At the PET-OMAD-S (machine-learned potential) level, AlInScN3(11-20) surface in P3m1, trigonal (9.4 Å thick layer) shows a γ_surf of 2.14 J/m².

According to EAM (force field), NiPt2Fe in Pmmm, orthorhombic has a V/N of 12.7 Å³ per atom.

At the GGA-PBEsol level, Zn2Cd2SeS3 in Fmm2, orthorhombic shows a formation energy per atom of -0.67 eV/atom.

According to DFT-LDA, the (11-20) surface of ZrTiC2 in R-3m (6.4 Å film) (remark: doubtful: it includes the strain energy of another functional's geometry) has a γ_surf of 3.71 J/m².

According to GGA-PBEsol, a neutral O monovacancy in O3-sodium cobalt oxide in R-3m, rhombohedral (supercell of 28 atoms) has a mean radial displacement of the defect's first coordination shell (positive outward) of -0.045 angstrom and a maximum change in position of a host atom of 0.058 angstrom.

According to r2SCAN meta-GGA, ZrHfCl8 in P2, monoclinic (remark: doubtful) has an orientationally averaged effective hole mass (harmonic average) of 1.879 m_e.

According to GGA-PBE, TaGeSi(001) surface in C2, monoclinic (20.0 Å thick layer) (remark: doubtful: it includes the strain energy of another functional's geometry) has a γ_surf of 1.88 J/m².

At the GGA-PBE level, beta-molybdenum disilicide(11-20) surface (8.4 Å thick layer) (remark: doubtful: it includes the strain energy of another functional's geometry) shows a γ_surf of 2.07 J/m².

According to PET-OMAD-S (machine-learned potential), Ta2TiSi6 in C222, orthorhombic has a V/N of 14.2 Å³ per atom.

At the PBE+D3(BJ) level, AsP3 in R-3m, rhombohedral shows a formation energy per atom of 0.01 eV/atom.

At the r2SCAN meta-GGA level, Sb incorporated on the S sublattice in Pb2SSe in P4/nmm, tetragonal (1-in-8 replacement) (remark: doubtful) shows a net magnetic moment of the simulation cell (spin only) of 0.278 μB and a largest local magnetic moment (spin contribution) of 0.058 μB.

At the HSE06@PBE level, a two-dimensional structure of boron nitride in P-6m2, hexagonal (N = 4 layers) (remark: doubtful) shows an ionization energy of 6.68 eV.

According to GGA-PBEsol, Si3CGe2(100) surface in I-4m2, tetragonal (H-terminated 7.3 Å slab) has a z_max − z_min of the non-H nuclei in the slab of 5.678 angstrom and a smallest separation between two non-hydrogen atoms of 1.992 angstrom.

At the r2SCAN meta-GGA level, a (100)-oriented film of PtNi (film thickness ~9 Å, {111}-oriented with respect to the parent cubic axes, Pd in place of the outermost Pt) shows a work function φ of 4.89 eV.

At the LAK level, Pb incorporated on the Al sublattice in AlScSe3 in P3m1, trigonal (1-in-7 replacement) (remark: doubtful: it includes the strain energy of another functional's geometry) shows a substitutional energy of 2.02 eV.

According to GFN1-xTB (tight binding), a neutral Si vacancy (site 4 of 6) in Si2CGe in P3m1 (36-atom cell) has a mean density of states in a window of roughly ±0.4 eV centred on EF of 0.144 states/eV per atom.

According to GLLB-SC, a sheet of MoW3Se6Te2 has an orientationally averaged effective hole mass (harmonic average) of 0.480 m_e.

At the GGA-PBE level, PdRuSi4 in R-3m, rhombohedral shows an a-axis lattice constant of 4.037 angstrom and a length of lattice vector c of 20.02 angstrom.

At the DFT-LDA level, VNbC(11-20) surface in P3m1, trigonal (4.5 Å thick layer) shows a γ_surf of 3.62 J/m².

At the r2SCAN meta-GGA level, a neutral Ga monovacancy (7-fold site) in Ga4Ru3 in P-1, triclinic (Ga-rich environment, 35 atoms per supercell) (remark: doubtful: it includes the strain energy of another functional's geometry) shows a defect formation energy of 2.04 eV.

According to DFT-LDA, 1T-hafnium disulfide in P-3m1, trigonal has a calculated energy gap of 0.71 eV. In the lab, HfS2 (P-3m1) shows a band gap of 2.02 eV (300 K, transmittance and thermoreflectance).

At the revPBE level, barium tellurate in I41/a, tetragonal (remark: doubtful) shows an orientationally averaged effective hole mass (harmonic average) of 3.229 m_e.

According to PET-OMAD-S (machine-learned potential), Nb4C2PS(11-20) surface in P-6m2, hexagonal (8.3 Å thick layer) has a γ_surf of 2.31 J/m².

At the SevenNet-l3i5 (machine-learned potential) level, Nb3TaN4 in P-6m2, hexagonal shows a formation energy per atom of -1.08 eV/atom.